TaBiCa2O6 (Fm-3m) by TPSS -> average volume per atom 15.4 Å^3/atom
GaNi5P (P4/mmm) by PET-OMat-S (machine-learned potential) -> average volume per atom 11.6 Å^3/atom
Mg7S5SeTe (R3m) by DFT-PBEsol -> average volume per atom 24.4 Å^3/atom
CH8AsN3O4 (P21/c), at 4 GPa by r²SCAN+D3(BJ)-ATM -> average volume per atom 8.0 Å^3/atom [expt.: CH8AsN3O4 (P21/c) at ambient pressure: volume 9.58 Å³/atom (295 K, diffraction)]
AgPtCa4 (C2/c), +2.4% biaxial strain in the (001) plane by DFT-PBEsol -> average volume per atom 29.8 Å^3/atom
cubic BaFeO3 (Pm-3m) by PET-OMat-S (machine-learned potential) -> average volume per atom 13.1 Å^3/atom [expt.: BaFeO3 (R3m): volume 13.08 Å³/atom (293 K, diffraction)]
Sn2AuMg (Cmcm) by DFT-r2SCAN -> average volume per atom 23.3 Å^3/atom
wurtzite MgTe (P63mc), -4.5% uniaxial strain along [11-20] by r²SCAN0 -> average volume per atom 32.7 Å^3/atom [expt.: unstrained MgTe (P63mc): volume 33.00 Å³/atom (diffraction)]